Calculated properties

Formula & Space group & System & Method & Remark & Result & observed \\
\hline
hcp Ni & - & uniaxially strained by +1.6% along [1-100] & GGA-PBEsol & doubtful & mean Fermi velocity 1.921 10⁵ m/s & - \\
BiSe & P6_3/mmc & - & PBE+D3(BJ) & - & bulk modulus 61 GPa & - \\
cubic TiBaO3 & Pm-3m & Pmmm prior to relaxation & rigid-ion Morse (force field) & - & bulk modulus 163 GPa & bulk modulus 200 GPa (cubic perovskite) \\
marcasite-type CoAs2 & - & - & RPBE & - & volume 16 Å³ per atom & CoAs2 (P21/c): volume 15.42 Å³/atom (diffraction) \\
SnGe2Si2 & R3m & P = 4 GPa & r²SCANh & - & calculated band gap 0.7 eV & - \\
W3NbS7Se & Pm & (001) biaxial strain, ε_∥ = +2%, ε_⊥ = 0 & PBE+D3(BJ) & doubtful: the average over energy may be far from the value at the Fermi level itself, and can even change the other way & density of states within about 0.4 eV of the Fermi level 0.228 states/eV per atom & - \\
Mg2ScSe3F & P-6m2 & biaxial ε_∥ = +3%, (0001) plane & HSE06 & - & calculated smallest direct gap 2.503 eV & - \\
AlGa4P5 & Imm2 & biaxial ε_∥ = -2.4%, (001) plane & PET-OMat-S (machine-learned potential) & - & energy relative to the unstrained cell 10.07 meV/atom; mean in-plane stress, positive in tension -3.319 GPa & - \\
Cd4TeS3 & P-43m & - & LDA & - & lowest optical phonon at the zone centre (negative if imaginary) 44.41 cm⁻¹ & - \\
InGaO3 & Cm & -1.5% uniaxial strain along [010] & GGA-PBEsol & - & calculated smallest direct gap 1.230 eV & unstrained InGaO3 (β-Ga2O3 type, C2/m): band gap 3.3 eV (approximate) \\
Ge2C & I4/mmm & - & r²SCAN & - & calculated band gap 0.0 eV & - \\
Ni3Mn2V4O18 & P-1 & - & r²SCAN & - & magnetic moment 0.4 μB per atom & - \\
VTiSi & F-43m & - & GGA-PBEsol & - & magnetic moment 1.1 μB per atom & - \\
Zn2NaKF6 & Fm-3m & P = 3 GPa & HSE03 & - & calculated band gap 5.6 eV & - \\
Zn2Mg3O5 & R-3m & P = 2 GPa & GGA-PBE & - & calculated smallest direct gap 2.293 eV & - \\
LiNa2S3 & Amm2 & (001) biaxial strain, ε_∥ = +2%, ε_⊥ = 0 & r²SCAN & - & hole mass (harmonic mean over directions) 0.915 m_e & - \\